Computed values

tetragonal FeNi<sub>2</sub> [#139], (1 0 0) slab, film 6.3 angstroms in thickness; DFT (r2SCAN); WF: 4.2 eV
Ta2NbWAl12 [Pmmm], neutral Al vacancy (site 6 of 6), 32-atom cell, from the pure elements; DFT (PBE) (remark: doubtful: it includes the strain energy of another functional's geometry); defect formation enthalpy ΔH<sub>f</sub>: 1.9 eV
rhombohedral GeS [#160], biaxially strained by -3% in the (0001) plane; DFT (PBE); unit cell dimension a: 3.684 angstrom; cell parameter along the c axis: 10.62 angstrom
α-cristobalite O<sub>2</sub>Si; non-SCC DFTB (tight binding); average volume per atom: 14 Å^3/atom [experimental value: volume = 14.35 Å³/atom (diffraction)]
hexagonal S<sub>4</sub>TaW [#187], Cr at the Ta position, +1% (0001) epitaxial strain, dopant fraction 1/4; PBE+D3(BJ); electronic DOS in a window of about ±0.4 eV centered on the Fermi energy: 0.267 states/eV per atom; spin polarization ratio near the Fermi energy: -27.26 %; net spin magnetisation per cell: 0.949 Bohr magnetons; maximum spin magnetic moment on a single atom: 1.364 Bohr magnetons
tetragonal ordered Zn<sub>0.5</sub>Cd<sub>0.5</sub>Te [#115]; bond-order (force field); formation energy referenced to the F-43m phases of ZnTe and CdTe: 5.563 meV atom⁻¹
hexagonal C<sub>2</sub>SiZr [#186], (11-20) slab, film 8.4 angstroms in thickness; PET-OMAD-S (machine-learned potential); surface energy: 1.3 J m⁻²
Mo<sub>2</sub>Te<sub>6</sub>W, 2D slab; hybrid DFT (HSE06); computed electronic band gap: 1.6 eV
rock-salt ZrC [Fm-3m], (001) surface, 7.1 Å film; RPBE; electronic DOS in a window of about ±0.2 eV centered on the Fermi energy: 0.181 states/eV per atom
monoclinic AlGa<sub>2</sub>In<sub>3</sub>O<sub>12</sub>Zn<sub>3</sub> [#8]; PW91 (remark: doubtful: it includes the strain energy of another functional's geometry); heat of formation: -1.8 eV atom⁻¹
YRh2Si2 [I4/mmm], (100) surface, 8.0 Å film; DFT (PBEsol); surface energy: 2.2 J m⁻²
rhombohedral Al<sub>2</sub>GaInO<sub>6</sub> [#146], neutral O self-interstitial, supercell of 40 atoms; DFT (PBEsol); largest displacement magnitude among host-lattice atoms: 0.771 angstrom
cubic BN, (1 1 0) slab, film 15.3 angstroms in thickness; r2SCAN+rVV10 (remark: doubtful: it includes the strain energy of another functional's geometry); surface energy: 3.3 J m⁻²
rhombohedral C<sub>3</sub>NZr<sub>4</sub> [#166], O at the N position, 1 out of 4; MACE-MPA-0 (machine-learned potential); substitution energy E<sub>sub</sub>: -1.8 eV
monoclinic ordered Hf<sub>0.5</sub>Zr<sub>0.5</sub>Se<sub>2</sub> [#12], 2D slab, 1 monolayer; PBE+D3(BJ); VBM depth below vacuum: 5.5 eV
L11 PtPd [R-3m], neutral Pd vacancy, 32-atom cell, Pd-rich; DFT (LDA) (remark: doubtful: it includes the strain energy of another functional's geometry); defect formation enthalpy ΔH<sub>f</sub>: 1.3 eV
orthorhombic GePdPtSi [#31], (1 0 0) slab, film 7.2 angstroms in thickness; MACE-MPA-0 (machine-learned potential); surface energy: 1.2 J m⁻²
trigonal NbSi<sub>2</sub> [#151], Zr at the Nb position, 1 out of 9; DFT (r2SCAN); substitution energy E<sub>sub</sub>: 0.1 eV
TaMoN2 [P3], neutral Ta vacancy (6-fold site), 36-atom cell; r2SCAN+SOC; electronic DOS in a window of about ±0.4 eV centered on the Fermi energy: 0.359 states/eV per atom
β-N<sub>4</sub>Sn<sub>3</sub>, (0001) slab, film 8.6 angstroms in thickness; PBE+D3; computed electronic band gap: 0.0 eV [experimental value: bulk N4Sn3 (Fd-3m): band gap = 1.6 eV (powder, soft X-ray absorption and emission spectroscopy)]
rhombohedral S<sub>2</sub>W, 2D slab, thickness of 2 layers; DFT (PBE) (remark: doubtful); VBM depth below vacuum: 5.2 eV [experimental value: S2W (R3m): ionisation energy = 5.74 eV (film, 1 layer)]
monoclinic GeO<sub>8</sub>SiTi<sub>2</sub> [#5], neutral O-site vacancy (site 2 of 4), supercell of 24 atoms; HSEsol; computed widest band gap in the vicinity of the Fermi level: 4.068 eV; computed energy of the lowest unoccupied state relative to the highest occupied state: 4.068 eV
rocksalt BiSc, (1 1 0) slab, film 6.3 angstroms in thickness; DFT (PBEsol); computed electronic band gap: 0.0 eV
Ga<sub>5</sub>InSe<sub>6</sub>, 2D slab; PBE0@PBE (remark: doubtful); EA: 3.2 eV